Relaxed structures from a DFT study of F on Ge's site in Ge (Fd-3m)

They can include metastable forms and reference structures, such as a clean host or a free molecule. Learned potentials proposed many of the starting structures, and made any amorphous part.

A periodic cell (FGe53, charge +1), relaxed in r2SCAN with forces of up to 0.46 eV/Å left:
54
Lattice="8.5147 -8.5147 0 8.5147 0 8.5147 0 -8.5147 8.5147" pbc="T T T"
Ge 4.961 -3.554 2.144
Ge 7.793 -6.424 2.159
Ge 2.097 -0.723 2.162
Ge 3.537 -4.976 3.541
Ge 9.198 -10.648 3.555
Ge 6.379 -7.829 3.556
Ge 7.775 -9.253 4.99
Ge 4.962 -6.38 4.96
Ge 10.632 -6.398 4.984
Ge 2.134 -3.553 4.96
Ge 7.773 -3.554 4.967
Ge 4.96 -0.74 4.968
Ge 9.186 -13.464 6.353
Ge 6.357 -10.67 6.404
Ge 12.05 -10.652 6.393
Ge 3.564 -7.84 6.353
Ge 9.206 -7.823 6.391
Ge 6.377 -4.978 6.394
Ge 2.204 -6.31 7.681
Ge 7.684 -0.829 7.726
Ge 7.79 -12.073 7.808
Ge 4.957 -9.236 7.807
Ge 10.629 -9.235 7.803
Ge 7.795 -6.399 7.803
Ge 13.46 -6.394 7.813
Ge 4.946 -3.568 7.799
Ge 10.635 -3.568 7.813
F 9.617 -15.932 8.694
Ge 6.401 -13.522 9.217
Ge 9.215 -10.655 9.224
Ge 3.509 -10.628 9.214
Ge 6.375 -7.813 9.225
Ge 12.048 -7.821 9.229
Ge 9.209 -4.98 9.228
Ge 12.053 -13.49 9.254
Ge 14.871 -10.671 9.276
Ge 10.619 -12.075 10.643
Ge 7.798 -9.231 10.63
Ge 4.954 -6.41 10.643
Ge 10.634 -6.395 10.633
Ge 13.448 -9.233 10.66
Ge 7.795 -3.58 10.658
Ge 12.031 -16.325 12.062
Ge 9.22 -13.516 12.061
Ge 14.873 -13.502 12.071
Ge 12.041 -10.672 12.072
Ge 6.385 -10.644 12.056
Ge 9.216 -7.814 12.053
Ge 13.464 -12.081 13.484
Ge 10.631 -9.23 13.461
Ge 7.798 -6.4 13.46
Ge 14.888 -16.299 14.902
Ge 12.052 -13.492 14.91
Ge 9.247 -10.655 14.902

A periodic cell (FGe53, charge -3), relaxed in r2SCAN with forces of up to 0.39 eV/Å left:
54
Lattice="8.5147 -8.5147 0 8.5147 0 8.5147 0 -8.5147 8.5147" pbc="T T T"
Ge 2.025 -0.57 1.722
F 8.896 -7.363 1.963
Ge 5.062 -3.631 2.143
Ge 7.588 -6.145 2.445
Ge 9.34 -10.553 3.402
Ge 6.258 -7.803 3.648
Ge 3.547 -4.971 3.576
Ge 7.849 -9.227 4.877
Ge 10.658 -6.407 4.887
Ge 2.093 -3.524 4.937
Ge 4.956 -0.659 4.942
Ge 4.868 -6.406 5.088
Ge 7.829 -3.424 5.105
Ge 6.437 -10.657 6.318
Ge 9.331 -13.591 6.403
Ge 12.1 -10.669 6.361
Ge 9.229 -7.796 6.356
Ge 6.365 -4.938 6.423
Ge 3.468 -7.842 6.487
Ge 7.88 -12.094 7.708
Ge 13.53 -6.436 7.714
Ge 4.987 -9.298 7.767
Ge 10.665 -9.232 7.76
Ge 7.813 -6.384 7.798
Ge 10.729 -3.553 7.769
Ge 4.958 -3.537 7.885
Ge 1.785 -6.829 8.025
Ge 8.253 -0.33 8.041
Ge 11.941 -13.64 9.061
Ge 6.442 -13.512 9.149
Ge 15.07 -10.508 9.05
Ge 9.235 -10.657 9.201
Ge 6.372 -7.824 9.206
Ge 12.09 -7.799 9.199
Ge 9.255 -4.941 9.203
Ge 3.627 -10.712 9.293
Ge 10.669 -12.118 10.569
Ge 7.817 -9.23 10.627
Ge 13.551 -9.237 10.563
Ge 4.917 -6.388 10.587
Ge 10.655 -6.39 10.626
Ge 7.825 -3.477 10.579
Ge 11.991 -16.406 11.931
Ge 14.936 -13.492 11.95
Ge 12.096 -10.66 11.982
Ge 6.398 -10.631 12.095
Ge 9.24 -7.812 12.073
Ge 9.231 -13.325 12.181
Ge 13.525 -12.086 13.395
Ge 10.693 -9.265 13.448
Ge 7.796 -6.362 13.454
Ge 12.097 -13.509 14.836
Ge 15.02 -16.402 14.921
Ge 9.268 -10.537 15.021

A periodic cell (FGe53, net moment 1 μB), relaxed in r2SCAN with forces of up to 0.30 eV/Å left:
54
Lattice="8.5147 -8.5147 0 8.5147 0 8.5147 0 -8.5147 8.5147" pbc="T T T"
Ge 4.943 -3.58 2.134
Ge 2.035 -0.761 2.078
Ge 7.722 -6.405 2.154
Ge 9.198 -10.686 3.541
Ge 3.516 -5 3.542
Ge 6.336 -7.84 3.557
Ge 10.617 -6.43 4.911
Ge 7.798 -3.554 4.946
Ge 4.957 -0.712 4.935
Ge 7.765 -9.273 4.957
Ge 4.923 -6.396 4.992
Ge 2.123 -3.577 4.976
Ge 9.168 -13.5 6.367
Ge 6.342 -10.685 6.378
Ge 12.064 -10.642 6.365
Ge 3.512 -7.866 6.393
Ge 9.197 -7.833 6.353
Ge 6.385 -4.97 6.37
Ge 2.266 -6.227 7.728
Ge 7.773 -12.082 7.8
Ge 4.938 -9.271 7.809
Ge 10.624 -9.239 7.777
Ge 7.788 -6.413 7.779
Ge 13.45 -6.434 7.761
Ge 10.614 -3.6 7.76
Ge 5.04 -3.474 7.774
Ge 7.959 -0.581 7.947
F 9.935 -15.492 9.196
Ge 6.355 -13.54 9.181
Ge 12.165 -13.381 9.194
Ge 3.485 -10.688 9.194
Ge 9.21 -10.658 9.21
Ge 14.965 -10.59 9.194
Ge 6.365 -7.825 9.208
Ge 12.043 -7.832 9.219
Ge 9.197 -4.992 9.217
Ge 10.639 -12.077 10.612
Ge 13.464 -9.261 10.621
Ge 7.788 -9.241 10.625
Ge 4.941 -6.403 10.612
Ge 10.613 -6.419 10.625
Ge 7.77 -3.575 10.627
Ge 12.005 -16.366 11.983
Ge 9.211 -13.518 12.011
Ge 14.878 -13.517 12.05
Ge 6.37 -10.662 12.046
Ge 12.039 -10.66 12.056
Ge 9.203 -7.829 12.065
Ge 13.447 -12.104 13.456
Ge 10.6 -9.271 13.478
Ge 7.76 -6.431 13.475
Ge 14.916 -16.384 14.936
Ge 12.028 -13.536 14.864
Ge 9.179 -10.649 14.939

A periodic cell (FGe53, charge +1), relaxed in r2SCAN with forces of up to 0.52 eV/Å left:
54
Lattice="8.5147 -8.5147 0 8.5147 0 8.5147 0 -8.5147 8.5147" pbc="T T T"
Ge 7.897 -6.459 2.139
Ge 4.992 -3.573 2.126
Ge 2.116 -0.68 2.146
Ge 9.249 -10.645 3.549
Ge 6.431 -7.819 3.547
Ge 3.566 -4.996 3.521
Ge 7.811 -3.571 4.942
Ge 4.991 -0.753 4.94
Ge 7.825 -9.246 4.979
Ge 4.985 -6.379 4.96
Ge 10.688 -6.385 4.982
Ge 2.184 -3.578 4.96
Ge 9.186 -13.497 6.338
Ge 3.579 -7.884 6.338
Ge 6.402 -10.665 6.382
Ge 12.091 -10.659 6.381
Ge 9.256 -7.817 6.376
Ge 6.413 -4.981 6.382
Ge 2.217 -6.343 7.649
Ge 7.821 -0.746 7.621
Ge 7.816 -12.081 7.794
Ge 4.993 -9.253 7.798
Ge 10.67 -9.239 7.787
Ge 7.835 -6.403 7.787
Ge 13.519 -6.396 7.786
Ge 10.68 -3.561 7.787
Ge 5.016 -3.543 7.792
F 0.539 -8.021 8.408
Ge 6.461 -13.551 9.212
Ge 12.074 -13.513 9.242
Ge 9.257 -10.668 9.198
Ge 3.532 -10.623 9.209
Ge 14.985 -10.612 9.231
Ge 6.409 -7.816 9.203
Ge 12.104 -7.826 9.197
Ge 9.252 -4.977 9.2
Ge 10.655 -12.079 10.632
Ge 7.829 -9.25 10.595
Ge 13.527 -9.219 10.624
Ge 4.993 -6.42 10.634
Ge 10.677 -6.404 10.594
Ge 7.858 -3.556 10.627
Ge 14.921 -13.478 12.024
Ge 6.418 -10.662 12.029
Ge 12.118 -10.67 12.018
Ge 9.255 -7.827 12.002
Ge 12.074 -16.333 12.061
Ge 9.259 -13.516 12.057
Ge 10.676 -9.254 13.396
Ge 7.826 -6.409 13.395
Ge 13.515 -12.076 13.459
Ge 14.904 -16.299 14.825
Ge 9.301 -10.691 14.824
Ge 12.112 -13.481 14.9

A periodic cell (FGe53, charge -3), relaxed in r2SCAN with forces of up to 0.50 eV/Å left:
54
Lattice="8.5147 -8.5147 0 8.5147 0 8.5147 0 -8.5147 8.5147" pbc="T T T"
Ge 7.952 -6.484 1.749
F 9.502 -8.187 2.115
Ge 4.875 -3.431 2.16
Ge 2.346 -0.916 2.446
Ge 6.492 -7.686 3.425
Ge 3.553 -4.967 3.589
Ge 9.248 -10.789 3.679
Ge 7.818 -9.191 4.892
Ge 4.998 -6.424 4.95
Ge 10.629 -6.369 4.899
Ge 7.853 -3.56 4.948
Ge 2.122 -3.667 5.12
Ge 5.085 -0.676 5.11
Ge 6.387 -10.597 6.339
Ge 12.105 -10.667 6.439
Ge 9.242 -7.803 6.367
Ge 3.445 -7.697 6.415
Ge 6.367 -4.931 6.375
Ge 9.206 -13.585 6.526
Ge 4.942 -9.152 7.718
Ge 10.596 -3.505 7.721
Ge 7.745 -12.051 7.786
Ge 10.658 -9.216 7.81
Ge 7.804 -6.37 7.771
Ge 13.494 -6.294 7.788
Ge 4.999 -3.549 7.904
Ge 8.193 -0.289 8.031
Ge 1.714 -6.745 8.065
Ge 11.927 -13.596 9.077
Ge 15.056 -10.477 9.076
Ge 9.219 -10.657 9.217
Ge 3.502 -10.575 9.151
Ge 6.379 -7.798 9.213
Ge 12.103 -7.773 9.214
Ge 9.234 -4.941 9.21
Ge 6.32 -13.387 9.32
Ge 10.66 -12.106 10.6
Ge 7.811 -9.214 10.637
Ge 13.571 -9.197 10.596
Ge 4.929 -6.357 10.585
Ge 10.65 -6.372 10.633
Ge 7.809 -3.483 10.588
Ge 9.151 -13.543 11.943
Ge 14.901 -13.453 12.005
Ge 12.075 -10.607 11.964
Ge 6.402 -10.62 12.109
Ge 9.229 -7.789 12.081
Ge 12.212 -16.312 12.174
Ge 13.473 -12.023 13.414
Ge 10.682 -9.232 13.459
Ge 7.783 -6.343 13.471
Ge 12.046 -13.452 14.85
Ge 9.155 -10.534 14.916
Ge 15.01 -16.278 15.031

A periodic cell (FGe53, charge -3), relaxed in r2SCAN with forces of up to 0.37 eV/Å left:
54
Lattice="8.5147 -8.5147 0 8.5147 0 8.5147 0 -8.5147 8.5147" pbc="T T T"
Ge 1.873 -0.455 1.707
Ge 4.898 -3.476 2.153
Ge 7.525 -6.048 2.435
Ge 9.36 -10.588 3.422
Ge 6.352 -7.856 3.574
Ge 3.536 -4.975 3.58
Ge 7.874 -9.271 4.895
Ge 10.657 -6.421 4.917
Ge 4.955 -6.422 4.991
Ge 2.077 -3.576 4.985
Ge 4.953 -0.644 4.995
Ge 7.81 -3.441 5.089
Ge 6.45 -10.699 6.334
Ge 12.091 -10.693 6.375
Ge 3.563 -7.853 6.385
Ge 9.228 -7.819 6.373
Ge 6.368 -4.964 6.415
Ge 9.317 -13.645 6.456
Ge 5 -9.307 7.745
Ge 7.861 -12.136 7.763
Ge 10.661 -9.255 7.78
Ge 7.811 -6.402 7.806
Ge 13.532 -6.43 7.767
Ge 10.704 -3.569 7.768
Ge 4.944 -3.578 7.877
Ge 1.902 -6.887 7.953
Ge 8.296 -0.393 8.053
Ge 15.069 -10.564 9.045
Ge 11.957 -13.684 9.078
Ge 6.282 -13.381 9.226
Ge 9.23 -10.677 9.221
Ge 6.367 -7.843 9.209
Ge 12.085 -7.82 9.217
Ge 9.244 -4.957 9.216
Ge 3.491 -10.586 9.256
F 8.733 -15.313 9.821
Ge 13.557 -9.28 10.549
Ge 10.667 -12.155 10.569
Ge 7.809 -9.242 10.638
Ge 4.916 -6.424 10.613
Ge 10.649 -6.403 10.634
Ge 7.821 -3.5 10.604
Ge 11.963 -16.428 11.954
Ge 14.941 -13.526 11.97
Ge 12.104 -10.698 11.977
Ge 6.366 -10.608 12.117
Ge 9.243 -7.834 12.083
Ge 9.231 -13.35 12.197
Ge 13.528 -12.116 13.407
Ge 10.708 -9.297 13.435
Ge 7.798 -6.397 13.479
Ge 12.101 -13.526 14.862
Ge 15.039 -16.407 14.989
Ge 9.263 -10.573 14.992

A periodic cell (FGe53, charge -3), relaxed in r2SCAN with forces of up to 0.58 eV/Å left:
54
Lattice="8.5147 -8.5147 0 8.5147 0 8.5147 0 -8.5147 8.5147" pbc="T T T"
Ge 2.005 -0.555 1.71
F 8.902 -7.487 2.091
Ge 5.075 -3.658 2.126
Ge 7.595 -6.175 2.423
Ge 9.328 -10.55 3.389
Ge 6.239 -7.801 3.643
Ge 3.544 -4.975 3.563
Ge 7.834 -9.228 4.865
Ge 10.65 -6.411 4.87
Ge 2.085 -3.526 4.915
Ge 4.948 -0.671 4.917
Ge 4.848 -6.411 5.087
Ge 7.824 -3.434 5.087
Ge 6.426 -10.661 6.304
Ge 12.092 -10.674 6.342
Ge 9.22 -7.799 6.34
Ge 9.328 -13.593 6.385
Ge 6.359 -4.944 6.408
Ge 3.449 -7.851 6.489
Ge 7.876 -12.097 7.688
Ge 10.658 -9.236 7.741
Ge 13.52 -6.448 7.692
Ge 4.973 -9.311 7.758
Ge 7.806 -6.389 7.786
Ge 10.723 -3.558 7.76
Ge 4.954 -3.538 7.867
Ge 1.772 -6.823 8.023
Ge 8.219 -0.342 8.016
Ge 11.942 -13.639 9.048
Ge 15.055 -10.515 9.046
Ge 6.456 -13.541 9.118
Ge 9.23 -10.661 9.185
Ge 6.364 -7.833 9.189
Ge 12.082 -7.805 9.184
Ge 9.249 -4.948 9.19
Ge 3.623 -10.726 9.293
Ge 10.665 -12.12 10.553
Ge 7.813 -9.234 10.611
Ge 13.539 -9.238 10.556
Ge 4.915 -6.393 10.571
Ge 10.652 -6.393 10.613
Ge 7.82 -3.482 10.567
Ge 11.986 -16.408 11.915
Ge 14.926 -13.493 11.935
Ge 12.084 -10.662 11.972
Ge 6.395 -10.642 12.075
Ge 9.233 -7.814 12.059
Ge 9.225 -13.334 12.157
Ge 13.513 -12.09 13.381
Ge 10.679 -9.268 13.44
Ge 7.79 -6.361 13.436
Ge 12.085 -13.514 14.821
Ge 15.007 -16.409 14.892
Ge 9.258 -10.547 15.011

A periodic cell (FGe53, charge -2, net moment 1 μB), relaxed in r2SCAN with forces of up to 0.18 eV/Å left:
54
Lattice="8.5147 -8.5147 0 8.5147 0 8.5147 0 -8.5147 8.5147" pbc="T T T"
Ge 2.097 -0.665 1.913
F 8.935 -7.524 2.041
Ge 5.022 -3.603 2.114
Ge 7.652 -6.234 2.389
Ge 9.271 -10.608 3.447
Ge 3.542 -4.966 3.549
Ge 6.266 -7.816 3.616
Ge 7.825 -9.229 4.888
Ge 10.649 -6.404 4.891
Ge 2.102 -3.552 4.946
Ge 4.971 -0.684 4.945
Ge 4.876 -6.404 5.037
Ge 7.818 -3.457 5.039
Ge 6.425 -10.667 6.318
Ge 9.225 -7.805 6.347
Ge 9.299 -13.59 6.401
Ge 12.078 -10.658 6.355
Ge 6.361 -4.944 6.381
Ge 3.459 -7.81 6.455
Ge 7.863 -12.095 7.718
Ge 4.984 -9.264 7.728
Ge 13.518 -6.435 7.72
Ge 10.684 -3.566 7.733
Ge 10.652 -9.229 7.761
Ge 7.802 -6.382 7.769
Ge 4.958 -3.541 7.835
Ge 1.805 -6.764 7.993
Ge 8.171 -0.385 7.986
Ge 11.953 -13.611 9.045
Ge 15.03 -10.531 9.043
Ge 6.432 -13.519 9.146
Ge 3.612 -10.706 9.185
Ge 9.226 -10.654 9.197
Ge 6.374 -7.823 9.186
Ge 12.078 -7.801 9.196
Ge 9.241 -4.955 9.19
Ge 10.672 -12.108 10.553
Ge 7.806 -9.226 10.614
Ge 13.529 -9.248 10.553
Ge 4.928 -6.373 10.556
Ge 10.645 -6.389 10.615
Ge 7.8 -3.497 10.556
Ge 12.037 -16.353 11.962
Ge 14.921 -13.492 11.957
Ge 12.082 -10.659 11.982
Ge 9.237 -13.362 12.13
Ge 6.386 -10.638 12.063
Ge 9.235 -7.817 12.06
Ge 13.506 -12.085 13.395
Ge 10.681 -9.262 13.445
Ge 7.794 -6.369 13.438
Ge 12.089 -13.516 14.834
Ge 15.007 -16.384 14.91
Ge 9.23 -10.557 14.973

A periodic cell (FGe127, charge -3), relaxed in r2SCAN with forces of up to 0.33 eV/Å left:
128
Lattice="11.353 -11.353 0 11.353 0 11.353 0 -11.353 11.353" pbc="T T T"
Ge 2.004 -0.568 1.742
F 11.69 -10.189 1.968
Ge 7.853 -6.431 2.135
Ge 5.022 -3.6 2.129
Ge 10.411 -8.981 2.468
Ge 12.167 -13.385 3.42
Ge 6.381 -7.804 3.57
Ge 3.551 -4.961 3.562
Ge 9.099 -10.646 3.665
Ge 10.682 -12.068 4.911
Ge 13.486 -9.255 4.916
Ge 2.106 -3.506 4.929
Ge 4.928 -0.684 4.932
Ge 4.957 -6.387 4.984
Ge 7.806 -3.537 4.984
Ge 7.72 -9.22 5.068
Ge 10.637 -6.287 5.08
Ge 12.086 -16.319 6.373
Ge 9.255 -13.475 6.356
Ge 14.909 -13.489 6.376
Ge 12.061 -10.64 6.374
Ge 3.549 -7.815 6.416
Ge 9.207 -7.787 6.427
Ge 6.386 -4.967 6.405
Ge 6.33 -10.654 6.465
Ge 10.653 -14.907 7.785
Ge 7.821 -12.082 7.796
Ge 13.486 -12.065 7.791
Ge 10.647 -9.226 7.808
Ge 16.328 -9.23 7.787
Ge 2.102 -6.413 7.824
Ge 13.501 -6.397 7.799
Ge 4.964 -3.546 7.821
Ge 7.831 -0.683 7.823
Ge 4.908 -9.257 7.882
Ge 7.792 -6.374 7.852
Ge 10.674 -3.478 7.891
Ge 9.248 -16.338 9.218
Ge 14.904 -16.346 9.229
Ge 6.403 -13.496 9.225
Ge 12.068 -13.487 9.22
Ge 17.765 -13.485 9.228
Ge 9.219 -10.644 9.23
Ge 14.908 -10.648 9.221
Ge 12.064 -7.8 9.231
Ge 12.154 -19.274 9.287
Ge 3.474 -10.641 9.314
Ge 6.352 -7.805 9.256
Ge 9.223 -4.934 9.255
Ge 10.702 -17.771 10.594
Ge 7.823 -14.926 10.635
Ge 13.486 -14.911 10.637
Ge 4.958 -12.105 10.628
Ge 10.647 -12.067 10.638
Ge 16.333 -12.065 10.638
Ge 19.195 -9.278 10.596
Ge 13.489 -9.227 10.638
Ge 16.346 -6.4 10.636
Ge 13.523 -3.54 10.63
Ge 7.791 -9.232 10.651
Ge 4.906 -6.43 10.701
Ge 10.65 -6.372 10.651
Ge 7.845 -3.492 10.699
Ge 1.806 -9.639 10.877
Ge 11.049 -0.37 10.887
Ge 14.769 -19.32 11.965
Ge 9.25 -19.178 12.013
Ge 17.739 -16.322 12.041
Ge 20.736 -13.35 11.957
Ge 6.431 -16.364 12.08
Ge 12.064 -16.334 12.064
Ge 3.596 -13.533 12.116
Ge 9.225 -13.489 12.066
Ge 14.911 -13.49 12.062
Ge 6.36 -10.661 12.063
Ge 12.066 -10.645 12.068
Ge 17.757 -10.642 12.064
Ge 9.223 -7.804 12.061
Ge 14.91 -7.805 12.066
Ge 12.079 -4.942 12.062
Ge 13.494 -17.783 13.443
Ge 19.205 -12.076 13.44
Ge 10.65 -14.906 13.482
Ge 16.332 -14.911 13.482
Ge 7.799 -12.067 13.478
Ge 13.491 -12.07 13.48
Ge 4.915 -9.236 13.465
Ge 10.643 -9.223 13.483
Ge 16.328 -9.229 13.481
Ge 7.802 -6.378 13.476
Ge 13.487 -6.38 13.479
Ge 10.66 -3.489 13.46
Ge 14.809 -22.09 14.782
Ge 17.727 -19.18 14.868
Ge 9.224 -16.312 14.924
Ge 14.895 -16.344 14.883
Ge 20.604 -16.301 14.865
Ge 6.38 -13.483 14.916
Ge 12.066 -13.484 14.912
Ge 17.765 -13.473 14.883
Ge 9.224 -10.652 14.906
Ge 14.905 -10.645 14.911
Ge 12.072 -7.805 14.907
Ge 12.063 -19.018 15.032
Ge 16.327 -17.752 16.303
Ge 13.493 -14.914 16.316
Ge 19.174 -14.905 16.301
Ge 10.649 -12.063 16.332
Ge 16.335 -12.07 16.316
Ge 7.797 -9.223 16.31
Ge 13.483 -9.231 16.332
Ge 10.643 -6.375 16.308
Ge 17.739 -22.016 17.729
Ge 14.896 -19.183 17.713
Ge 20.592 -19.17 17.727
Ge 17.748 -16.326 17.727
Ge 14.909 -13.487 17.733
Ge 12.075 -16.25 17.828
Ge 9.233 -13.481 17.77
Ge 12.07 -10.651 17.769
Ge 19.169 -17.748 19.141
Ge 16.332 -14.91 19.147
Ge 13.506 -12.087 19.172
Ge 10.638 -9.217 19.177
Ge 20.69 -22.083 20.639
Ge 17.759 -19.178 20.573
Ge 14.916 -16.333 20.579
Ge 12.059 -13.396 20.681

A periodic cell (FGe53, charge -1), relaxed in r2SCAN with forces of up to 0.30 eV/Å left:
54
Lattice="8.5147 -8.5147 0 8.5147 0 8.5147 0 -8.5147 8.5147" pbc="T T T"
F 8.896 -7.564 1.942
Ge 4.956 -3.542 2.108
Ge 2.142 -0.747 2.159
Ge 7.67 -6.26 2.376
Ge 9.145 -10.627 3.508
Ge 3.497 -4.929 3.532
Ge 6.238 -7.791 3.608
Ge 7.753 -9.195 4.936
Ge 10.608 -6.362 4.932
Ge 4.852 -6.352 5.003
Ge 2.083 -3.538 4.961
Ge 7.764 -3.456 4.997
Ge 4.953 -0.682 4.963
Ge 6.349 -10.638 6.349
Ge 9.21 -13.53 6.381
Ge 12.025 -10.616 6.361
Ge 3.415 -7.752 6.414
Ge 9.18 -7.775 6.359
Ge 6.316 -4.909 6.374
Ge 7.796 -12.056 7.743
Ge 4.925 -9.187 7.725
Ge 13.469 -6.389 7.744
Ge 10.607 -3.524 7.725
Ge 10.606 -9.194 7.768
Ge 7.754 -6.344 7.76
Ge 4.91 -3.505 7.817
Ge 1.759 -6.678 7.913
Ge 8.085 -0.37 7.904
Ge 11.897 -13.564 9.049
Ge 14.969 -10.492 9.049
Ge 3.535 -10.638 9.146
Ge 6.386 -13.488 9.18
Ge 9.182 -10.622 9.196
Ge 6.339 -7.783 9.185
Ge 12.034 -7.771 9.199
Ge 9.194 -4.928 9.186
Ge 4.891 -6.326 10.536
Ge 7.733 -3.482 10.538
Ge 10.627 -12.064 10.555
Ge 7.773 -9.186 10.605
Ge 13.478 -9.213 10.559
Ge 10.6 -6.357 10.607
Ge 12.04 -16.264 12.014
Ge 14.859 -13.451 11.966
Ge 6.35 -10.601 12.043
Ge 12.039 -10.625 11.983
Ge 9.215 -13.357 12.115
Ge 9.197 -7.782 12.053
Ge 13.452 -12.046 13.403
Ge 10.638 -9.225 13.432
Ge 7.745 -6.332 13.412
Ge 14.946 -16.311 14.896
Ge 12.05 -13.466 14.859
Ge 9.176 -10.538 14.922

A periodic cell (FGe53, net moment 1 μB), relaxed in r2SCAN with forces of up to 0.39 eV/Å left:
54
Lattice="8.5147 -8.5147 0 8.5147 0 8.5147 0 -8.5147 8.5147" pbc="T T T"
Ge 4.94 -3.583 2.142
Ge 2.024 -0.748 2.084
Ge 7.729 -6.423 2.153
Ge 9.196 -10.683 3.547
Ge 3.514 -5.006 3.541
Ge 6.337 -7.845 3.564
Ge 10.618 -6.427 4.917
Ge 7.798 -3.552 4.944
Ge 4.958 -0.716 4.931
Ge 7.759 -9.28 4.971
Ge 4.922 -6.398 4.993
Ge 2.124 -3.579 4.975
Ge 9.17 -13.497 6.363
Ge 6.338 -10.691 6.392
Ge 12.066 -10.645 6.362
Ge 3.514 -7.865 6.392
Ge 9.197 -7.834 6.355
Ge 6.386 -4.971 6.366
Ge 2.263 -6.229 7.729
Ge 7.774 -12.088 7.805
Ge 4.934 -9.271 7.814
Ge 10.627 -9.241 7.775
Ge 7.79 -6.41 7.779
Ge 13.446 -6.429 7.762
Ge 10.615 -3.598 7.767
Ge 5.05 -3.468 7.772
Ge 7.955 -0.571 7.945
F 9.925 -15.491 9.142
Ge 6.355 -13.544 9.185
Ge 12.171 -13.376 9.189
Ge 3.482 -10.685 9.202
Ge 9.212 -10.66 9.205
Ge 14.97 -10.585 9.203
Ge 6.365 -7.824 9.204
Ge 12.044 -7.833 9.218
Ge 9.2 -4.994 9.219
Ge 10.639 -12.079 10.609
Ge 13.46 -9.26 10.626
Ge 7.789 -9.242 10.618
Ge 4.942 -6.402 10.609
Ge 10.612 -6.424 10.626
Ge 7.775 -3.577 10.63
Ge 12.008 -16.361 11.987
Ge 9.212 -13.52 12.01
Ge 14.873 -13.515 12.049
Ge 6.372 -10.662 12.04
Ge 12.038 -10.667 12.057
Ge 9.201 -7.832 12.064
Ge 13.449 -12.101 13.46
Ge 10.604 -9.27 13.476
Ge 7.76 -6.427 13.472
Ge 14.91 -16.379 14.932
Ge 12.027 -13.531 14.864
Ge 9.182 -10.647 14.94
